[DFT-PBE] pyrite-type MgTe₂: lattice constant a = 7.105 Å, density = 5.175 g/cm³, mean distance to the nearest neighbour = 2.851 Å, shortest distance from Te to its first shell of neighbours = 2.790 Å, longest distance from Te to its first shell of neighbours = 2.974 Å [expt.: a = 7.025 Å (diffraction)]
[DFT-PBEsol] alpha-SiZr, -0.8% equibiaxial strain in (001): lattice constant a = 6.893 Å, lattice constant b = 3.745 Å, lattice constant c = 5.301 Å, density = 5.792 g/cm³, mean distance to the nearest neighbour = 2.574 Å, shortest distance from Si to its first shell of neighbours = 2.446 Å [expt.: SiZr (Pnma): a = 6.993, b = 3.784, c = 5.3 Å (powder, Debye-Scherrer XRD, on the paper's own axes); unstrained SiZr (B27 orthorhombic, Pnma): density = 5.56 g/cm³]
[DFT-PBE] N₃NbTi₂ (Immm), -1% equibiaxial strain in (100): lattice constant a = 3.059 Å, lattice constant b = 4.269 Å, lattice constant c = 9.078 Å, density = 6.462 g/cm³, strain normal to the (100) plane = 0.706 %
[DFT-PBEsol] Be₂Ta₃ (P4/mbm): lattice constant a = 6.455 Å, lattice constant c = 3.311 Å, density = 13.50 g/cm³, mean distance to the nearest neighbour = 2.357 Å [expt.: a = 6.5, c = 3.32 Å (U3Si2 type), density = 13.27 g/cm³ (X-ray density)]
[DFT-PBEsol] LaNbO₆Pb₂ (Pmm2), -2% [001] uniaxial strain: lattice constant a = 3.977 Å, lattice constant b = 7.981 Å, lattice constant c = 5.344 Å, density = 7.266 g/cm³, mean distance to the nearest neighbour = 2.078 Å, shortest distance from Pb to its first shell of neighbours = 2.300 Å
[rev-vdW-DF2] BN (Fmm2), -2% [010] uniaxial strain: lattice constant a = 2.513 Å, lattice constant b = 6.427 Å, lattice constant c = 4.344 Å, density = 2.350 g/cm³, mean distance to the nearest neighbour = 1.449 Å, shortest distance from N to its first shell of neighbours = 1.449 Å [expt.: unstrained BN (amorphous): density = 2.28 g/cm³ (296 K)]
[DFT-PBEsol] ZrWO5 (Pmn21), +1.2% biaxial strain in the (010) plane: lattice constant a = 3.885 Å, lattice constant b = 3.882 Å, lattice constant c = 13.55 Å, density = 5.770 g/cm³, mean distance to the nearest neighbour = 1.902 Å, shortest distance from O to its first shell of neighbours = 1.780 Å
[PBE+U] CoF₅KNa (C2/m): lattice constant a = 12.43 Å, lattice constant b = 5.684 Å, lattice constant c = 7.227 Å, β of the conventional cell = 115.3 °